First-principles data

r²SCAN predicts that tetragonal HfPdPt6 (P4/mmm) has a free-carrier plasma energy without interband screening of 5.28 eV, a minimum unscreened plasma energy over polarizations of 5.02 eV, an opaque-surface solar absorptance α_sol of 34 %, a visible light transmittance of a 10 nm film of 14 %, a hyperbolic spectral bandwidth Δ(ħω) of 0.00 eV and a mean ε2 over 800–2500 nm (interband only, no Drude term) of 55.
In the lab, CaF2 (Fm-3m) shows a smallest direct gap of 11.7 eV (fluorite, single crystal, Γ15-Γ1 interband transition, above exciton peak, reflection spectra). GW (G0W0 from r²SCAN) gives cubic CaF2 a calculated minimum direct band gap of 11.84 eV, a VBM quasiparticle weight Z of 0.81 and a quasi-particle pole strength at the conduction band bottom of 0.89.
r²SCAN gives LaZnInS3 (Pnma) an electron effective mass of 0.63 m0.
r²SCAN gives SrCa2Ga2Si2 (Immm) an elastic stiffness C11 of 140 GPa, an elastic stiffness C12 of 17.6 GPa, an elastic stiffness C13 of 24.8 GPa, an elastic stiffness C22 of 94.2 GPa, an elastic stiffness C23 of 26.1 GPa and an elastic stiffness C33 of 120 GPa.
r²SCAN gives Ba6Y2PtRu3O18 (P3m1) an E_form of -2.46 eV/atom.
r²SCAN gives TaNb3Ga2C2 (P3m1) a 4p-projected electron count per Ga site in the occupied bands of 2.1, a mean energy of the filled gallium 4p states measured from the Fermi level of -3.13 eV, a 2p-projected electron count per C site in the occupied bands of 3.2 and a mean energy of the filled carbon 2p states measured from the Fermi level of -4.92 eV.
r²SCAN gives hexagonal ordered Hf0.5Ti0.5P (P63mc) a shear modulus of elasticity of 95.8 GPa, an E-modulus of 236 GPa, a ν of 0.23, a volumetric mass density of 7.15 g/cm³, an incompressibility K of 146 GPa and a universal elastic anisotropy (A_U) of 0.47.
Measurements on CuHo2O5Sr (Pnma) find a volume of 13.27 Å³/atom (diffraction). r²SCAN+U gives orthorhombic CuHo2O5Sr (Pnma) an average volume per atom of 13.1 A^3/atom.
r²SCAN predicts that monoclinic BrF8H2Rb (C2/m) has a 4p-projected electron count per Rb site in the occupied bands of 6.0, an occupied Rb 4p band centre relative to the VBM of -7.57 eV, a 1s-projected electron count per H site in the occupied bands of 0.2, an occupied H 1s band centre relative to the VBM of -6.12 eV, a 4p-projected electron count per Br site in the occupied bands of 2.2 and an occupied Br 4p band centre relative to the VBM of -7.13 eV.
r²SCAN gives rhombohedral CaRh9Y2 (R-3m) a free-carrier plasma energy without interband screening of 3.68 eV, a minimum unscreened plasma energy over polarizations of 3.00 eV, a position of the lowest plasmon resonance of 9.93 eV, a plasmonic FOM (−Re ε/Im ε) at 633 nm of 0.45, an opaque-surface solar absorptance α_sol of 32 % and a visible light transmittance of a 10 nm film of 17 %.
r²SCAN predicts that rhombohedral Bi4Pd2Pt (R-3m) has a CIELAB lightness L* of 84, a CIE a* of 3, a colour coordinate b* of 4 and a CIELAB chroma of 5.
r²SCAN+rVV10 predicts that Cs3CaHg2Cl9 (P-3m1) has a calculated minimum direct band gap of 1.76 eV and a calculated energy gap including spin-orbit interaction of 1.68 eV.
r²SCAN predicts that MgPtCuZn (I-4m2) has a free-carrier plasma energy without interband screening of 7.33 eV, a minimum unscreened plasma energy over polarizations of 6.68 eV, a position of the lowest plasmon resonance of 9.70 eV, a plasmonic FOM (−Re ε/Im ε) at 633 nm of 1.5, an opaque-surface solar absorptance α_sol of 26 % and a visible light transmittance of a 10 nm film of 43 %.
r²SCAN shifted to the HSE06 gap predicts that monoclinic Cu2O6TeTl2 (C2/m) has a refractive index (589 nm, 11° from c) of 2.35, a refractive index for 589 nm light polarised at an angle of 12° to the a-axis of 2.44 and a refractive index n_b at 589 nm of 2.61.
r²SCAN gives tetragonal LuO4Ta (I41/a) an average Bader volume per Lu atom of 11.3 Å3, an average Bader volume per Ta atom of 9.7 Å3 and an average Bader volume per O atom of 12.5 Å3.
r²SCAN gives cubic N4YZr3 (Pm-3m) an average volume per atom of 12.6 A^3/atom.
r²SCAN gives the 99Ru Mössbauer spectrum of Sc2Fe3Ru (R-3m) a Ru Mössbauer isomer shift with respect to ruthenium metal of 0.18 mm/s, a Mössbauer quadrupole coupling of ruthenium of -0.49 mm/s, an electric field gradient V_zz at Ru of -6.36 ×10²¹ V/m² and an EFG asymmetry (Ru) of 0.00.
r²SCAN+rVV10 gives Ba8Bi5S (I-4) a shear modulus of elasticity of 13.9 GPa, an E-modulus of 35.7 GPa, a ν of 0.28, a volumetric mass density of 6.33 g/cm³, an incompressibility K of 27.0 GPa and a universal elastic anisotropy (A_U) of 0.79.
r²SCAN+U predicts that monoclinic GaLi2NiO4 (P2/m) has an electron effective mass of 2.60 m0.
r²SCAN predicts that hexagonal Ca3In4Ni8 (P63mc) has a 3d-projected electron count per Ni site in the occupied bands of 8.9, a mean energy of the filled nickel 3d states measured from the Fermi level of -1.66 eV, a 5s-projected electron count per In site in the occupied bands of 1.4, a mean energy of the filled indium 5s states measured from the Fermi level of -6.08 eV, a 5p-projected electron count per In site in the occupied bands of 2.7 and a mean energy of the filled indium 5p states measured from the Fermi level of -2.75 eV.
r²SCAN predicts that tetragonal Ca2Ga3GeZn4 (P-4m2) has a reflection dip wavelength λ_dip of 570 nm and a R at the reflectance dip of 53 %.
r²SCAN predicts that rhombohedral Au4BaMg2Y (R-3m) has a reflectivity at 450 nm of 47 %, a reflectivity at 550 nm of 62 %, a reflectivity at 633 nm of 62 % and a reflectivity at 650 nm of 62 %.
r²SCAN+U+rVV10 gives monoclinic NiO4S (P21/m) an electric field gradient V_zz at Ni of 2.22 ×10²¹ V/m², an EFG asymmetry (Ni) of 0.46, a magnitude of e²qQ/h at the Ni site of 8.68 MHz, a highest pure quadrupole resonance frequency of nickel of 4.49 MHz, an electric field gradient V_zz at S of -2.84 ×10²¹ V/m² and an EFG asymmetry (S) of 0.88.
r²SCAN predicts that monoclinic CS3Ta3 (P21/m) has an average Bader volume per Ta atom of 12.3 Å3, an average Bader volume per C atom of 11.5 Å3 and an average Bader volume per S atom of 21.7 Å3.